Cs<sub>6</sub>Au<sub>3</sub>Bi (C2/m, no. 12) | DFT (PBE) | cell volume per atom: 68.5 A^3/atom
Y<sub>3</sub>MnAu<sub>5</sub> (R-3, no. 148) | DFT (PBE) | cell volume per atom: 21.4 A^3/atom [experimental value: volume = 20.97 Å³/atom (293 K, diffraction)]
Cs<sub>2</sub>PtTe<sub>2</sub> (Immm, no. 71) | DFT (PBE) | cell volume per atom: 39.7 A^3/atom
D019 Fe<sub>3</sub>Sn (P6<sub>3</sub>/mmc, no. 194) | DFT (PBE) | cell volume per atom: 13.9 A^3/atom [experimental value: volume = 13.98 Å³/atom (diffraction)]